Calculated properties

crystal & space group & expt. & theory & volume per atom [Å³/atom] \\
\hline
Ga$_3$RbS$_5$ & I2$_1$2$_1$2$_1$, #24 & - & DFT-r2SCAN & 23.5 \\
RhPtCa$_2$O$_6$ & P2$_1$/c, #14 & - & DFT-r2SCAN & 11.4 \\
molybdenum dinitride (MoN$_2$) & P6$_3$/mmc, #194 & - & DFT-PBE & 9.6 \\
IrMo$_2$B$_6$ & Cmcm, #63 & - & DFT-PBE & 9.4 \\
MnK$_6$Te$_4$ & P6$_3$mc, #186 & volume = 39.30 Å³/atom (diffraction) & r2SCAN+rVV10 & 38.8 \\
Mg₃TeSeS & P6₃mc & - & r2SCAN+rVV10 & 21.2 \\
NaAu3Tl2As2 & R3m & - & r2SCAN+rVV10 & 24.0 \\
MnSbS$_2$Cl & Pnma, #62 & - & r2SCAN+rVV10 & 22.9 \\